DFT results

Crystal; Space group; Case; lab value; Method; Remark; Formation energy [eV per atom]
Fe7Ga3; C2/m; -; -; r2SCAN+rVV10; doubtful: it includes the strain energy of another functional's geometry; -0.1
Sc3Rh4Cu; R-3m; -; -; HSE; doubtful: it includes the strain energy of another functional's geometry; -1.0
InGa3Se4; Pm-3m; -; -; GAM; -; -0.2
Pt2IBr2Cl3; Cc; -; -; GGA-PBEsol; -; -0.4
Fe4PdPtB4; P4/m; -; -; HSE; -; -0.1
ZrTiSe2Te2; Pm; two-dimensional crystal, 1-layer; -; DFT-LDA; doubtful: it includes the strain energy of another functional's geometry; -1.0
ScNi2P2; I4/mmm; -; -; r2SCAN+rVV10; -; -1.0
K2S3; Cmc21; -; formation enthalpy = -474 kJ/mol (orthorhombic); r²SCAN; -; -1.0
BeZnCuGaS4; I-4; -; -; HSE; -; -0.9
Ni5Cu3Au; Imm2; -; -; MACE-MPA-0 (machine-learned potential); -; 0.0
In3Ga2P4Sb; R3m; -; -; vdW-DF3-opt2; doubtful: it includes the strain energy of another functional's geometry; -0.2
ZrVMoGa4; I-4m2; -; -; vdW-DF-cx; doubtful: it includes the strain energy of another functional's geometry; -0.4
Ti4AuC2As; P-6m2; -; -; HSE; doubtful: it includes the strain energy of another functional's geometry; -0.9
CoPt; P4/nmm; -; CoPt (P4/mmm): formation enthalpy = -25 kJ/mol (thermochemical compilation); MS1; doubtful: it includes the strain energy of another functional's geometry; -0.1
CsAlTe2; I4/mcm; -; -; PET-MAD-S 1.6 (machine-learned potential); -; -1.0
ScZr2Rh4Zn; R-3m; -; -; r2SCAN+SOC; doubtful: it includes the strain energy of another functional's geometry; -0.9
HfZr7N4; P3m1; -; -; r2SCAN+SOC; doubtful: it includes the strain energy of another functional's geometry; -1.4
TiMoAl2; Imm2; -; -; OFR2; doubtful: it includes the strain energy of another functional's geometry; -0.3
V2CAs2; R-3m; -; -; DFT-LDA; doubtful: it includes the strain energy of another functional's geometry; -0.4
Mg2AgGaSe2S2; Fmm2; -; -; r²SCAN; -; -1.1
rhombohedral La2CoMnO6; -; -; -; r2SCAN+rVV10; doubtful: it includes the strain energy of another functional's geometry; -2.9
SrMgBiI; R-3m; two-dimensional crystal, 1-layer; -; r2SCAN+D3(BJ); -; -1.3
Sb6S4Se2Te3; Cm; -; -; PET-MAD-S 1.6+D3(BJ) (machine-learned potential); -; -0.3
SrCa2In2Ge; Cmcm; -; -; rev-vdW-DF2; doubtful: it includes the strain energy of another functional's geometry; -0.5
Cu8P; I4/mmm; -; -; HSE; doubtful: it includes the strain energy of another functional's geometry; 0.0
Hf2CSi; P63/mmc; -; -; DFT-LDA; doubtful: it includes the strain energy of another functional's geometry; -0.9
Be3SeS2; C2/m; -; -; rev-vdW-DF2; -; -1.0
AgF2; I4/mcm; -; AgF2 (Pbca): formation enthalpy = -370 kJ/mol (298 K); DFT-LDA; doubtful: it includes the strain energy of another functional's geometry; -1.3
Zn3V2O8; Cmce; -; -; r2SCAN+D3(BJ)-ATM; -; -2.2
Ga2Se5; C2/m; -; -; DFT-LDA; -; -0.4
Ta2W4CN5; P3m1; -; -; HSE; doubtful: it includes the strain energy of another functional's geometry; -0.5
TaTe3; P21/m; -; -; rVV10; -; -0.2